Simulation summary

Formula & Space group & Case & lab value & Method & Average volume per atom [Å3/atom] \\
\hline
Nb4TiC3 & P63/mmc & at 8 GPa & - & GAM & 12.6 \\
NbCr$_3$Al$_2$C$_2$ & P3m1 & (0001)-plane biaxial strain: -3% & - & HISS & 11.0 \\
IrGa$_2$O$_6$ & Pnnm & -2% strain applied along the [100] axis & - & PBEsol & 10.7 \\
Ta5Al6 & Cmmm & - & - & PET-MAD-S 1.6 (machine-learned potential) & 16.3 \\
MgCu$_2$F$_{12}$ & P-4m2 & - & - & rev-vdW-DF2 & 13.2 \\
Ca4SbBr5 & C2/m & - & - & PBEsol & 32.4 \\
Mn$_4$CdGaC$_2$ & P-6m2 & - & - & MACE-MPA-0 (machine-learned potential) & 11.9 \\
Ag2InSbSe4 & Cmme & - & - & SevenNet-0 (machine-learned potential) & 23.9 \\
Ga$_3$Y$_4$BN$_8$ & P3m1 & - & - & r2SCAN & 14.3 \\
Pb3Sb2O8 & C2/m & -1.5% biaxial strain in the (001) plane & - & r2SCAN+rVV10 & 15.8 \\
BeCd$_3$S$_4$ & I-42m & - & - & PBEsol & 21.5 \\
VAu$_2$ & Cmcm & (010)-plane biaxial strain: +1.2% & unstrained VAu2 (Cmcm): volume 15.93 Å³/atom (diffraction) & r2SCAN & 17.0 \\
Ti$_{10}$ON & P-1 & -1% strain applied along the [001] axis & - & PET-OMat-S (machine-learned potential) & 15.0 \\
Ag$_9$Zn & P4/m & - & - & SevenNet-0 (machine-learned potential) & 17.8 \\
chalcopyrite CdSiAs2 & I-42d & - & - & HSE06 & 23.9 \\
Cr$_2$Pd$_3$Pt$_3$ & Fmmm & collinear AFM, moments changing sign from one (001) plane to the next & - & PBEsol & 14.3 \\